Simulation summary

compound	space group	case	functional	remark	result	experiment
calcium gold copper silicide (CaAuCuSi2)	I-4m2, no. 119	-	LDA	-	formation enthalpy -0.53 eV atom⁻¹	-
intermetallic YScCu2Ga2	P-3m1, no. 164	-	LDA	-	formation enthalpy -0.57 eV atom⁻¹	-
In3AlPSb3	R3m	on the lattice of Ga3AlPSb3	r²SCAN	without LO-TO splitting	maximum zone-center phonon frequency (no LO-TO splitting) 481 cm-1	-
intermetallic CoAg7	Fmmm, no. 69	-	HSE06	-	average DOS within approximately ±0.4 eV of the Fermi level 0.254 states/eV per atom; highest spin moment of any atom 2.071 μB	-
zirconium titanium niobium nitride (Zr2TiNbN4)	P3m1, no. 156	-	HSE06	-	calculated band-gap energy 0.00 eV	-
In5P4Sb	I-4m2	-3% biaxial strain in the (001) plane, other dimensions held	GGA-PBEsol	-	ΔE vs. the undeformed cell 21.98 meV atom⁻¹; average in-plane stress (tensile positive) -4.645 GPa	-
half-Heusler HfNiPb	-	-	PBEsol+DMFT	-	maximum PM-phase persistent d-shell moment 0.034 μB; max. instantaneous d moment 0.997 μB	-
B33 HfNi	Cmcm	-	WC	doubtful: it includes the strain energy of another functional's geometry	formation enthalpy -0.53 eV atom⁻¹	formation enthalpy -0.501 eV per atom (by direct synthesis calorimetry)
magnesium hafnium oxide (Mg2HfO4)	C2/m, no. 12	-	HSE06	-	cell parameter a 10.97 Å; unit-cell parameter b 3.289 Å; length of lattice vector c 5.117 Å; ρ_calc 5.459 g/cm³; nearest-neighbor distance averaged over all atoms 1.975 Å; conventional-cell β 106.5 °	-
intermetallic Mg3ZrRh4	R-3m, no. 166	-	GGA-PBEsol	-	intrinsic resistivity at 300 K 7.3 μΩ cm	-
RuRh2Pt	I-4m2	-	HSEsol	-	calculated band-gap energy 0.00 eV	-
intermetallic HfIrSn	F-43m, no. 216	-	GGA-PBEsol	-	bulk modulus B 161 GPa	-
magnesium lanthanum copper phosphide (MgLaCuP2)	P3m1, no. 156	(11-20)-plane biaxial strain: -2.4%	r²SCANh+SOC	-	V/N 20.0 Å3/atom	-
intermetallic BaPt5	P6/mmm, no. 191	-	GGA-PBEsol	-	isotropically averaged Drude plasma energy 4.360 eV; in-plane Drude plasma frequency 4.033 eV; ω_p ∥ c 4.951 eV; ρ_0λ averaged over transport directions 14.01 10⁻¹⁶ Ω m²; ρλ perpendicular to the c-axis 16.86 10⁻¹⁶ Ω m²; ρ_0λ along c 10.47 10⁻¹⁶ Ω m²	-
L10 VPt	-	(001)-plane biaxial strain: -1%	MEAM (force field)	-	min. optical phonon freq. at Γ (imag. as negative) 211.6 cm-1	-
CdAlSbTe	R3m, no. 160	cell parameters taken from ZnAlSbTe	LDA (VWN)	-	calculated lowest direct band-gap energy E_dir 1.306 eV	-
zinc-blende SiGe	F-43m, no. 216	sheared by +3.6% between the [001] and [110] axes	GGA-PBEsol	without LO-TO splitting	maximum zone-center phonon frequency (no LO-TO splitting) 412 cm-1	Si0.5Ge0.5 (diamond-type random alloy, Fd-3m): highest zone-centre phonon 490 cm⁻¹ (film, 300 K, Raman scattering)
scandium niobium phosphide (ScNbP2)	R-3m, no. 166	-	MACE-MPA-0 (machine-learned potential)	-	C44 112.0 GPa; isotropic Poisson ratio (VRH) 0.201; v_L (polycrystal) 6.894 km/s; polycrystalline shear wave velocity 4.216 km/s; Debye temperature Θ_D from the average sound velocity 540.0 K	-
manganese cobalt fluoride (MnCoF6)	R-3, no. 148	-	LDA+U	not the ground state	highest spin moment of any atom 3.021 μB	-
Ca3SbCl3	Pm-3m	-	GGA-PBEsol	-	maximum zone-centre vibrational frequency of the computational cell 261.5 cm-1; isotropic Poisson ratio (VRH) 0.235; v_L (polycrystal) 4.795 km/s; polycrystalline shear wave velocity 2.821 km/s; Debye temperature Θ_D from the average sound velocity 302.6 K	-
K2MgH3F	Immm, no. 71	-	r²SCAN+D4	without LO-TO splitting	maximum zone-center phonon frequency (no LO-TO splitting) 1242 cm-1	-
intermetallic Ru2CoAl4	R-3m, no. 166	+2% uniaxial deformation along [11-20]	GGA-PBEsol	without LO-TO splitting	maximum zone-center phonon frequency (no LO-TO splitting) 356 cm-1	-
intermetallic TiTa2Mo6	P-31m, no. 162	-	EAM (force field)	without LO-TO splitting	maximum zone-center phonon frequency (no LO-TO splitting) 273 cm-1	-
gallium antimonide (GaSb)	-	at 1.5 gigapascals	PET-OMat-S (machine-learned potential)	-	average κ_L at 300 K 25.26 W/m-K; directionally averaged lattice thermal conductivity at 300 K without isotope scattering 25.93 W/m-K	GaSb (cubic, F-43m) at ambient pressure: thermal conductivity 0.35 W/(cm K) (298 K)